Calculated properties

AuAg₂Te₂ in No. 12, +1.2% biaxial strain in the (010) plane
functional: GGA-PBEsol
average volume per atom: 24 Å3/atom

ordered Cd₀.₈Zn₀.₂O in No. 160
functional: MACE-MPA-0 (machine-learned potential)
remark: without LO-TO splitting
top zone-centre optical mode: 504 1/cm

Rb2CsNbO4 in Aem2
functional: GGA-PBEsol
remark: doubtful
harmonic average of the effective mass of holes over crystal directions: 2.951 m_0

MgMnZn in No. 129
functional: r²SCAN
density of states within about 0.2 eV of the Fermi energy: 0.576 states/eV per atom

MgLiCuSnSTe₃ in No. 1
functional: HSE06
strong optical absorption onset E_onset at 10 μm⁻¹: 2.296 eV
reflectance (589 nm): 24.92 %
index of refraction at 589 nm: 2.957
imaginary refractive index (589 nm): 0.312
index of refraction at 193 nm: 2.247
imaginary refractive index (193 nm): 1.966

K₂CdGeTe₄ in No. 121
functional: HSE06
calculated band-gap energy: 1.4 eV

Cs₄Ca₄AsPSb₂ in No. 5
functional: GGA-PBEsol
average volume per atom: 39 Å3/atom

L10 MnGa in P4/mmm
functional: HSE06
remark: not the ground state
magnetization M: 0.0 μB per atom

TaCu6Al5 in Cmmm
functional: vdW-DF-cx
calculated band-gap energy: 0.0 eV

zinc-blende SiGe in F-43m
functional: GGA-PBEsol
harmonic average of the effective mass of holes over crystal directions: 0.147 m_0

Pd₃InSn₂ in No. 187
functional: r²SCAN
calculated band-gap energy: 0.0 eV

Ti2Co4GaAl in I-4m2
functional: PBEsol+DMFT
largest lasting magnetic moment of any d shell in the paramagnetic regime: 0.294 μ_B
maximum instantaneous local moment of a d shell: 1.593 μ_B
ratio of the quasiparticle effective mass to the band mass: 1.541

Li₂Al₂GeO₆ in No. 12
functional: GGA-PBEsol
formation energy: -2.5 eV per atom

CoPSe in No. 198
functional: r²SCAN
νH: 0.171
polycrystalline longitudinal sound velocity: 6.897 km s⁻¹
shear sound speed (polycrystalline): 4.346 km s⁻¹
Debye temperature ΘD from the average sound velocity: 584.3 K

Ir₃Au in No. 139
functional: r²SCAN
density of states within about 0.2 eV of the Fermi energy: 1.048 states/eV per atom

Ti₈Cr in No. 139
functional: MS1
calculated band-gap energy: 0.0 eV

SrCaOsH₆ in No. 216
functional: MACE-MPA-0 (machine-learned potential)
remark: without LO-TO splitting
top zone-centre optical mode: 1865 1/cm

Sc6RuTe2 in P-62m, -1.5% uniaxial strain along [1-100]
functional: MS-PBEl
remark: doubtful: the cells may differ in a second way, such as a distortion that only some of them made, so their differences needn't come from the stated change
density of states within about 0.2 eV of the Fermi energy: 0.916 states/eV per atom

Al₆N₂P₃As in No. 156, -1% biaxial strain in the (0001) plane
functional: SCAN+rVV10
E_strain: 2.480 meV/atom
direction-averaged in-plane stress σip (positive for tension): -2.226 GPa

UIrGa₅ in No. 123, +0.5% uniaxial strain along [100]
functional: r²SCAN
remark: without LO-TO splitting
top zone-centre optical mode: 245 1/cm

Ca₃MnN₃ in No. 63
functional: r²SCAN
remark: not the ground state
magnetization M: 0.3 μB per atom

InGeSb in No. 160
functional: HSE06
density of states within about 0.2 eV of the Fermi energy: 0.304 states/eV per atom
⟨vF⟩: 8.290 10⁵ m/s

SnVF₅ in No. 71, spins alternating (110) planes
functional: LDA+U
maximum atom-resolved spin moment: 1.837 μ_B

hexagonal CdSe, +2.4% uniaxial strain along [1-100]
functional: optB88-vdW
harmonic average of the effective mass of holes over crystal directions: 0.136 m_0
E_strain: 1.915 meV/atom
uniaxial stress (tension positive): 0.893 GPa
expt.: unstrained CdSe (P63mc): hole mass 0.6 m_e (density-of-states)

Ag₂CdSiSe₂Te₂ in No. 5
functional: r²SCAN
remark: doubtful
harmonic average of the effective mass of holes over crystal directions: 0.900 m_0

Ti₅Mo₃C₂N₂ in No. 5
functional: r²SCAN
average volume per atom: 13 Å3/atom

Ca2NiN2 in C2/m, +1% uniaxial strain along [010]
functional: r²SCAN
cell parameter a: 10.67 angstrom
unit cell dimension b: 4.965 angstrom
lattice parameter c: 6.757 angstrom
D_calc: 3.671 g/cm^3
avg. NN distance rNN: 2.041 angstrom
shortest bond length from Ni to its first coordination sphere: 1.819 angstrom

H₄SnNBr₃ in No. 146
functional: PBEsol+D3(BJ)
remark: doubtful: it relaxed to a cell whose proportions differ from the given one's by over 8%
formation energy: -1.0 eV per atom

Ca₇Bi₃O₂ in No. 139, +1.6% biaxial strain in the (001) plane
functional: r²SCAN
density of states within about 0.4 eV of the Fermi energy: 0.421 states/eV per atom
E_strain: 2.702 meV/atom
direction-averaged in-plane stress σip (positive for tension): 1.005 GPa

Ca₂FeNi₃P₄ in No. 115
functional: r²SCAN
remark: not the ground state; doubtful: it includes the strain energy of another functional's geometry
formation energy: -0.8 eV per atom

Se in No. 20, -0.5% uniaxial strain along [100]
functional: r²SCAN+D3(BJ)
remark: doubtful: it relaxed to a cell whose proportions differ from the given one's by over 8%
calculated smallest valence-to-conduction band gap at the same k-point: 1.725 eV
expt.: unstrained Se (P3221): smallest direct gap 1.95 eV (at an unstated temperature)

BaAgN in C2/c, +2.4% uniaxial strain along [010]
functional: PBE0
calculated smallest valence-to-conduction band gap at the same k-point: 1.879 eV